ruthenium monosilicide (RuSi) (F-43m) by PET-OMat-S (machine-learned potential) → volume 18.8 Å3/atom
B20 manganese monosilicide, +1% biaxial strain in the (001) plane by PBEsol → volume 11.3 Å3/atom; vs observed: unstrained MnSi (P213): volume = 11.84 Å³/atom (diffraction)
MoReS4 (C2/m), +2% uniaxial strain along [001] by r2SCAN+D3(BJ) → volume 17.9 Å3/atom
33R-silicon carbide, -3% uniaxial strain along [1-100] by EDIP (force field) → volume 10.2 Å3/atom; vs observed: unstrained SiC (P3m1): volume = 10.35 Å³/atom (diffraction)
Pt (Fm-3m), -1.2% biaxial strain in the (111) plane by PET-OMAD-S (machine-learned potential) → volume 14.9 Å3/atom; vs observed: unstrained Pt (Fm-3m): volume = 15.09 Å³/atom (diffraction)
Ba2SrV6O18 (C222) by PBE+U → volume 16.2 Å3/atom
Ag2CuSn (P21/m) by LDA → volume 16.2 Å3/atom
MoNbCN (R3m) by MACE-MPA-0 (machine-learned potential) → volume 10.7 Å3/atom
SnTiC2 (R-3m) by PBE → volume 12.1 Å3/atom
PtRu3SiGe3 (Pm) by LDA → volume 14.4 Å3/atom
gallium phosphide (GaP) (R-3m), -1.6% biaxial strain in the (10-10) plane by GFN1-xTB (tight binding) → volume 23.1 Å3/atom; vs observed: unstrained GaP (F-43m): volume = 20.24 Å³/atom (diffraction)
AlB3N4 (Imm2) by revPBE+D3 → volume 9.6 Å3/atom